Computed values

* AuSbTe3 (P63/mmc, hexagonal): r²SCAN+rVV10 magnetic moment 0.00 μB/atom
* In3WN5 (P-1, triclinic): r2SCAN meta-GGA density 6.50 g/cm³, energy above competing phases 105 meV/atom, cohesive energy 4.46 eV/atom
* MgO (Pm-3m, cubic): AFQMC on the volume (with the RPA's size correction) bulk modulus by AFQMC 168 GPa, volume by AFQMC 9.05 Å³ per atom, correction by AFQMC to the volume 0.2 % [measured: MgO (Fm-3m): volume 9.34 Å³/atom (296 K, diffraction); MgO (periclase, Fm-3m): bulk modulus 159.9 GPa (single crystal, 298 K, isothermal, ultrasonic interferometry)]
* Co2GeTe5 (Pbam, orthorhombic): r²SCAN+rVV10 volume 24.5 Å³/atom
* MoBO3 (R-3c, rhombohedral), (10-14) slab: r²SCAN+U surface energy 1.25 J/m2
* ScSn2SbS6 (Pmn21): HSE06+D3 calculated band gap 1.79 eV
* GdBeC2 (P42/mbc, tetragonal): r2SCAN meta-GGA (remark: the magnetic order is undecided) largest atomic moment 6.97 μB, magnetisation 0.00 T, size of the spin polarisation at Fermi level 0.00 %, lead of parallel spins over the best other order 0.0 meV per magnetic atom
* BiNiO2F (Cc, monoclinic): r2SCAN meta-GGA magnetic moment 0.00 μB/atom
* Mn2AlO2F3 (Pc, monoclinic): r²SCAN+U (remark: the magnetic order is undecided) magnetic moment 0.31 μB/atom
* CoO2 (Pa-3): r²SCAN+U density 5.32 g/cm³, energy above competing phases 198 meV/atom
* BaO (P-4b2, tetragonal): r2SCAN meta-GGA volume 28.1 Å³/atom
* Sr2ScO3 (Immm, orthorhombic): r²SCANh formation energy -3.04 eV/atom
* Au4ZrO4 (I-4m2, tetragonal): r2SCAN meta-GGA formation energy -1.05 eV/atom
* Fe3PS6 (Cm): r²SCAN+rVV10, by a search for non-collinear orders net moment with spins free to turn 0.00 μB per formula unit
* LaMnF6 (Pnma, orthorhombic): r²SCAN+U formation energy -3.60 eV/atom
* Na2HfS3 (C2/c, monoclinic): HSE06 hybrid DFT calculated band gap 3.11 eV
* CuTeCl (Ibca, orthorhombic): HSE06 hybrid DFT calculated least direct gap 1.21 eV, calculated band gap with spin-orbit coupling 1.16 eV [measured: CuTeCl (I41/amd): optical gap 1.4 eV (single crystal, 298 K, spectral reflectance)]
* Cu4MoO5 (P4/nmm): r2SCAN meta-GGA magnetic moment 0.00 μB/atom
* Sr2LaYFe2Al2O11 (P4/mmm): r²SCAN+U volume 12.0 Å³/atom
* SrCuS2O6 (P21, monoclinic): r2SCAN meta-GGA volume 13.6 Å³/atom
* Mn2SBr2 (I-4m2): r²SCAN+rVV10 volume 26.3 Å³/atom
* B4C (Cc, monoclinic): diffusion Monte Carlo on cohesion (with LDA's fixed nodes, against r²SCAN) correction by diffusion Monte Carlo to the cohesive energy -0.12 eV per atom
* Fe2IrPd (R-3m, rhombohedral): r2SCAN meta-GGA gain of a spin spiral over the lowest collinear order 0.0 meV per magnetic atom, twist of the spin spiral 0 ° per nm, angle from collinear of the spiral's nearest spins that turn 0.00 °, share of a twist's cost that competing couplings take away 20 %
* CuO (P42/m, tetragonal): r²SCAN+U magnetic moment 0.00 μB/atom